DFT results

L12 Ni3Sn (Pm-3m) by r2SCAN -> calculated electronic band gap 0.00 eV; vs measured: Ni3Sn (P63/mmc): band gap = 0 eV (a metal, no gap)
Na2InVF8 (No. 65) by r²SCAN+U -> cell volume per atom 13.5 Å³ per atom